Calculated properties

Br2HK (R-3m), same cell size and shape as KHCl2 / DFT-HSE06 (remark: without LO-TO splitting) / highest phonon wavenumber at q = 0 (without LO–TO splitting) 957 cm-1
AlBP2 (P-4m2), under 4 GPa / DFT-PBEsol (remark: without LO-TO splitting) / highest phonon wavenumber at q = 0 (without LO–TO splitting) 687 cm-1
HfZrNiS4 (Cm) / TPSSh / calculated E_gap 0.64 eV
Ba4SrN2S2 (C2/m) / DFT-PBEsol (remark: doubtful) / low-frequency dielectric constant 22.4
Hf2N3W (Immm) / PET-OMat-S (machine-learned potential) / lowest zone-centre optic mode frequency (negative when imaginary) -137.9 cm-1
Ge3Si (Pmma), biaxially strained by -1.5% in the (010) plane / rVV10 (remark: without LO-TO splitting) / highest phonon wavenumber at q = 0 (without LO–TO splitting) 387 cm-1
silver (Ag) (Fm-3m), +2% [110] uniaxial strain, lateral dimensions fixed / DFT (LDA) / calculated E_gap 0.00 eV [experiment: unstrained Ag (Fm-3m): band gap 0 eV (a metal, no gap)]
Hg3SSe2 (P3m1), uniaxially strained by -0.8% along [11-20] / DFT (LDA) / atomic volume 27.0 A^3/atom
IrMgScSn (F-43m) / TASK / reciprocal of the direction-averaged inverse hole effective mass 0.352 mₑ
Ba2CaMgSe4 (P2/m) / DFT-r2SCAN / lowest zone-centre optic mode frequency (negative when imaginary) 54.97 cm-1 / relative permittivity ε_r (electronic contribution, averaged over directions) 5.315 / long-wavelength refractive index n_∞ averaged over polarisation directions 2.305
alpha-oxygen (O), under 3 GPa / sX-LDA / atomic volume 12.0 A^3/atom
AlCu5 (Cmmm) / EAM (force field) / G_VRH 19.59 GPa / modulus of elasticity (Hill average) 54.41 GPa / Poisson's ratio from the Hill-averaged bulk and shear moduli 0.389 / polycrystalline longitudinal elastic wave velocity v_l 3.794 km/s / transverse wave speed c_T in a polycrystalline solid 1.617 km/s / Debye temperature (elastic) 233.0 K
TaNbAs2O10 (Amm2) / DFT-r2SCAN / formation enthalpy -2.02 eV atom⁻¹
Br2INa (R-3m) / DFT-r2SCAN / reciprocal of the direction-averaged inverse hole effective mass 1.391 mₑ
Ba4O3F2 (C2/m) / PET-OMAD-S (machine-learned potential) / G_VRH 19.41 GPa / modulus of elasticity (Hill average) 51.61 GPa / Poisson's ratio from the Hill-averaged bulk and shear moduli 0.330 / polycrystalline longitudinal elastic wave velocity v_l 3.880 km/s / transverse wave speed c_T in a polycrystalline solid 1.956 km/s / Debye temperature (elastic) 229.2 K
B2Co3Ho (P6/mmm), uniaxially strained by +3% along [11-20] / DFT-HSE06 / calculated E_gap 0.00 eV
MoTa2Zn (P4/mmm) / optB88-vdW / DOS within ~0.2 eV of E_F 0.426 states/eV per atom
wurtzite MgSe (P63mc), +1.5% uniaxial strain along [11-20] / DFT-r2SCAN / average strain perpendicular to the loading direction -0.526 %
N3Ti5W (P3m1) / DFT-r2SCAN / atomic volume 12.3 A^3/atom
Mg2ScZn6 (P6/mmm) / SevenNet-l3i5 (machine-learned potential) / B_0 62 GPa
1T-HfSe2 (P-3m1), -0.8% uniaxial strain along [1-100] / rev-vdW-DF2 / elastic strain energy 0.597 meV per atom / uniaxial stress (tension positive) -0.962 GPa
cubic Laves phase Cr2Ti, biaxially strained by +3% in the (001) plane / optB86b-vdW / atomic volume 13.4 A^3/atom [experiment: unstrained Cr2Ti (P63/mmc): volume 14.05 Å³/atom (diffraction)]
Cu4InMn (F-43m) / DFT (LDA) / atomic volume 12.8 A^3/atom
Ge2MgSiY (P3m1) / DFT-PBEsol / lowest zone-centre optic mode frequency (negative when imaginary) 99.99 cm-1